- MgCd₂Zn₄Te₇ (space group R3m): LDA (remark: doubtful: it includes the strain energy of another functional's geometry) formation energy -0.31 eV atom⁻¹
- MgWN2 (space group P63/mmc): r2SCAN+SOC reciprocal of the direction-averaged inverse hole effective mass 0.376 m_e
- TiIn₂AlO₆ (space group R3), -1% biaxial strain in the (0001) plane: r²SCAN perpendicular strain ε⊥ along the (0001) normal 1.007 %
- scandium dodecaboride (space group Fm3̄m): PBEsol (remark: doubtful) mean distance to the closest neighbouring atom 1.766 Å, a-axis length 7.374 Å, mean bond length between the Sc site and its 24 nearest neighbours 2.740 Å; vs lab value: a = 7.402 Å (diffraction)
- alpha-sodium azide: HSE06 strong optical absorption onset E_onset at 10 μm⁻¹ 6.025 eV, spectral reflectance at 589 nm 7.584 %, refractive index at 589 nm 1.760, imaginary refractive index (589 nm) 0.000, refractive index at 193 nm 3.406, imaginary refractive index (193 nm) 0.820; vs lab value: NaN3 (R-3m): refractive index = 1.38 (in the basal plane)
- TaV2MoO6 (space group R3), -1.6% biaxial strain in the (0001) plane: PET-OMat-S (machine-learned potential) (remark: doubtful: it relaxed to a cell whose proportions differ from the given one's by over 8%) V/N 11.9 Å³ per atom
- C₅FeO₅ (space group C2/c), at 6 GPa: r2SCAN+D3(BJ) calculated Eg 3.67 eV
- Na4MgSi2Se6 (space group C2), -1% uniaxial strain along [100]: HSE06 calculated lowest direct bandgap 3.808 eV, strain energy 0.539 meV per atom, uniaxial stress σ (positive in tension) -0.592 GPa; vs lab value: unstrained Na4MgSi2Se6 (monoclinic, C2): band gap = 2.85 eV
- La₆PAs₅ (space group C2/m), +4.5% shear strain between [001] and [010]: BEEF-vdW DOS near EF (about ±0.4 eV) 0.136 states/eV per atom, strain energy 7.630 meV per atom, shear stress 1.823 GPa
- Ba₂Ag₄Sn₃Bi (space group P4̄m2): r²SCAN V/N 27.5 Å³ per atom
- Cr3Te4 (space group R-3), on the lattice of Mo3Te4: HISS DOS near EF (about ±0.4 eV) 0.263 states/eV per atom
- carbon diselenide (space group Cmce), at 4 GPa: r2SCAN+D4 calculated Eg 1.31 eV
- ordered WS₀.₅Se₁.₅ (space group Cm): r2SCAN+D3(BJ) V/N 19.9 Å³ per atom
- HfTiAu2 (space group C2/m), +3.6% uniaxial strain along [100]: HISS calculated Eg 0.00 eV
- ZnAl2O4 (space group P-42m): PBEsol elastic stiffness coefficient c33 147.5 GPa, elastic stiffness coefficient c44 62.86 GPa, polycrystalline Poisson's ratio ν (Hill average) 0.310, polycrystalline P-wave velocity 7.104 km s⁻¹, S-wave velocity of the polycrystalline material 3.727 km s⁻¹, Debye temperature from elastic wave velocities 546.7 K
- PtCu₃Al₆ (space group P3m1): r²SCAN V/N 15.0 Å³ per atom
- CaGdIrPt (space group Amm2): MACE-MPA-0 (machine-learned potential) bulk elastic modulus 81 GPa
- VNi (space group P4/mmm), +1% uniaxial strain along [001], other dimensions held: rSCAN DOS near EF (about ±0.2 eV) 0.885 states/eV per atom, Fermi-surface average of vF 3.736 10⁵ m/s
- Ag₃Hg₂F₇ (space group I4/mmm), at 16 GPa: r²SCAN V/N 13.2 Å³ per atom
- MnGe₂O₅ (space group P1̄): r²SCAN (remark: not the ground state) net magnetization 0.62 Bohr magnetons per atom
- Ga3BN3P (space group Cm), at 6 GPa: PBEsol V/N 11.3 Å³ per atom
- ordered BaSi₀.₂₅Ge₀.₇₅ (space group Cm), +0.8% uniaxial strain along [010]: r²SCAN DOS near EF (about ±0.2 eV) 0.280 states/eV per atom, strain energy 0.352 meV per atom, uniaxial stress σ (positive in tension) 0.438 GPa
- CdHgZn2S4 (space group I-42m): PET-MAD-S 1.6 (machine-learned potential) frequency of the lowest Γ-point optical mode (negative values denote imaginary frequencies) 44.33 cm⁻¹
- SnTi₂Te₃Se₃ (space group P3m1): rev-vdW-DF2 V/N 26.1 Å³ per atom